* NaReF6 [P42/mcm]: hybrid DFT (HSE06) calculated band gap 1.93 eV
* Ta3Se [P4/nmm]: r2SCAN+rVV10 calculated band gap 0.00 eV
* HgGa4As4Se [R3m]: hybrid DFT (HSE06) calculated band gap 0.87 eV
* Zn2PN3 [Cmc21]: hybrid DFT (HSE06) calculated band gap 4.17 eV [lab value: band gap = 3.7 eV (powder, diffuse reflectance)]
* Ni7SbAs2 [P63cm]: r2SCAN+rVV10 calculated band gap 0.00 eV
* SrPbTeO6 [P312]: DD-RSH-CAM with spin-orbit coupling calculated band gap 4.97 eV
* Sr2SiO4 [Imma]: hybrid DFT (HSE06) calculated band gap 4.80 eV
* paraelectric PbBi2Nb2O9: DD-r2SCANH with spin-orbit coupling calculated band gap 2.70 eV [lab value: PbBi2Nb2O9 (Cmc21): optical gap = 2.88 eV]
* La3YSe6 [R-3]: DD-RSH-CAM with spin-orbit coupling calculated band gap 3.49 eV
* Mg2Ga2Te5 [P-3m1]: TASK calculated band gap 0.88 eV
* spinel AgIn5S8: an optimally tuned hybrid with spin-orbit coupling calculated band gap 1.20 eV [lab value: AgIn5S8 (Fd-3m): band gap = 1.8 eV (Pt-loaded photocatalyst)]
* cubic perovskite CsCaF3 [Pm-3m]: hybrid DFT (HSE06) calculated band gap 9.25 eV
* La5AuIn2 [Pbam]: DFT (r2SCAN) calculated band gap 0.00 eV
* K5AgI4 [I4/mmm]: hybrid DFT (HSE06) calculated band gap 2.07 eV
* MgNb2O6 [Pbcn]: G0W0 with spin-orbit coupling calculated band gap 5.56 eV [lab value: optical gap = 4.2 eV (single crystal, 15 K, optical absorption edge)]
* Bi2W2O9 [Pbcn]: hybrid DFT (HSE06) calculated band gap 3.47 eV [lab value: Bi2W2O9 (aurivillius-like): band gap = 3.0 eV]
* NaSrGaF6 [P212121]: hybrid DFT (HSE06) calculated band gap 8.58 eV
* antiperovskite Ca3AuN: DFT (r2SCAN) calculated band gap 0.00 eV
* SrAg2GeS4 [I222]: DD-RSH-CAM with spin-orbit coupling calculated band gap 1.94 eV [lab value: SrAg2GeS4 (tetragonal Ag2BaGeS4 type, I-42m): band gap = 1.73 eV (powder, diffuse reflectance)]
* Cu3TaTe4 [P-43m]: DD-RSH-CAM with spin-orbit coupling calculated band gap 1.71 eV
* Y2ZrO5 [Pnma]: an optimally tuned hybrid with spin-orbit coupling calculated band gap 5.30 eV
* Ba4Nb25O40 [P2/m]: DFT (PBEsol) calculated band gap 0.00 eV
* TiWRe [Cmcm]: DFT (r2SCAN) calculated band gap 0.00 eV
* CaTi4O9 [P4/n]: hybrid DFT (HSE06) calculated band gap 4.58 eV
* Ga2TeSe2 [I41md]: hybrid DFT (HSE06) calculated band gap 2.60 eV
* Ba3Zr2O7 [I4/mmm]: hybrid DFT (HSE06) calculated band gap 4.71 eV
* c-Na3PSe4: r2SCAN+rVV10 calculated band gap 1.44 eV
* In4GeSb2Te [I-42m]: DFT (r2SCAN) (remark: without spin-orbit coupling) calculated band gap 0.07 eV
* KLiSO4 [Pna21]: hybrid DFT (HSE06) calculated band gap 7.35 eV
* CuAlSnSe4 [I-4]: hybrid DFT (HSE06) calculated band gap 1.77 eV [lab value: CuAlSnSe4 (tetragonal): band gap = 1.9 eV]
* Mg6Se5S [C2/m]: hybrid DFT (HSE06) calculated band gap 2.78 eV
* K2Cd3SnP4 [Cm]: HSEsol calculated band gap 0.12 eV